Computed values

With PBEsol, we obtain for hexagonal close-packed zirconium(11-20) surface (6.4 Å film) (remark: doubtful: the cells may differ in a second way, such as a distortion that only some of them made, so their differences needn't come from the stated change) a density of states within about 0.4 eV of the Fermi energy of 1.349 states/eV per atom. With PBEsol, we obtain for CsVBr₃(11-20) surface (P6₃/mmc, #194) (7.5 Å film) (remark: not the ground state) a net magnetization of 0.60 μB per atom. Calculations on T′-phase lanthanum copper oxide(100) surface (5.9 Å film) with PBEsol yield a surface energy σ of 1.10 J/m². Calculations on the neutral tin vacancy (site 3 of 3) in ordered Sn₀.₇₅Ge₀.₂₅O₂ (Pmmm, #47) (24-atom cell) with PBE yield a net spin magnetisation per cell of 3.974 μB and a largest atomic spin magnetic moment of 0.313 μB. With PBE, we obtain for CaGa₂C₂(110) surface (P2/m, #10) (5.1 Å film) a surface energy σ of 0.29 J/m². Calculations on neutral antimony on the sodium site in NaMnSb (P4/nmm, #129) (24-atom cell, from the pure elements) with PBEsol yield an E_f of 1.31 eV. Calculations on the (11-20) surface of CuPt-ordered InAlP2 (R3m) (8.0 Å film) with HSE06@PBE yield a computed band gap E_g of 2.11 eV. Measurements on Al0.5In0.5P (alloy, F-43m) find a smallest direct gap of 2.61 eV (film, 6e+17 carriers per cm³, p-type cladding layer in laser structure, photoreflectance). Calculations on bcc molybdenum(001) surface (12.6 Å film) with PBE yield a mean nearest-neighbour distance of 2.661 Å, a slab thickness between the outermost nuclei of 10.75 Å and a shortest interatomic distance d_min of 2.623 Å. Calculations on In substituting for Al in CoCuAl (F-43m) (1 in 8) with PBEsol (remark: doubtful) yield an energy of substitution of 0.76 eV. Calculations on ordered In₀.₂Al₀.₈Sb(11-20) surface (R3m, #160) (4.5 Å film) with r2SCAN (remark: doubtful: it includes the strain energy of another functional's geometry) yield a surface energy σ of 0.48 J/m². With PBE+D3(BJ), we obtain for ordered W₀.₅Mo₀.₅S₂ (Cm, #8) a formation energy per atom of -0.99 eV per atom. With PBE0, we obtain for thortveitite-type cadmium pyrovanadate(110) surface (11.1 Å film) a computed direct gap E_g,dir of 5.034 eV. With PBE+D3, we obtain for the (001) surface of monoclinic GaAlO3 (C2/m) (11.0 Å film) an ionization potential of 6.81 eV. With PBE, we obtain for N-phase sodium metaniobate a V/N of 12.3 Å³ per atom. In experiments on it, the volume is 11.93 Å³/atom (84 K, diffraction). Calculations on a two-dimensional (2D) nanosheet of H₂NiO₂ (P-3m1, #164) (3 layers) with PW91 yield a net magnetization of 0.40 μB per atom. Calculations on P substituting for C (site 4 of 4) in MoSi3C4 (P3m1) (1 in 16) with PBE yield a density of states within about 0.4 eV of the Fermi energy of 0.269 states/eV per atom. With PBE, we obtain for a neutral hydrogen interstitial defect in Ag₂CdO₄ (I4₁/amd, #141) (28-atom cell, from the pure elements) an E_f of -1.03 eV. Calculations on hexagonal molybdenum(IV) telluride with LDA (VWN) yield an electron band mass of 0.51 m_0. With PBE, we obtain for HfWO₄ (Pc, #7) a formation energy per atom of -2.46 eV per atom. Calculations on GaAl2As3 (I-4m2) with PBEsol (remark: doubtful) yield a relative permittivity ε_r (electronic contribution, averaged over directions) of 10.81 and a mean long-wavelength refractive index of 3.289. Calculations on gallium substituting for germanium in GeSi₂O₆ (C2, #5) (1 in 4) with LDA yield a net spin magnetisation per cell of 0.999 μB and a largest atomic spin magnetic moment of 0.092 μB. With PBEsol, we obtain for AgInSn(010) surface (Amm2, #38) (8.7 Å film) a computed band gap E_g of 0.00 eV. Calculations on a two-dimensional (2D) nanosheet of boron nitride (BN) (P-6m2, #187) (2 layers) with HSE06@PBE (remark: doubtful) yield an ionization potential of 6.68 eV. With PBE, we obtain for a (110)-oriented surface of orthorhombic tridymite (silicon(IV) oxide) (C222₁, #20) (13.2 Å film) a CBM depth below vacuum of 4.94 eV. When SiO2 (amorphous) is measured, the electron affinity is 0.9 eV (298 K).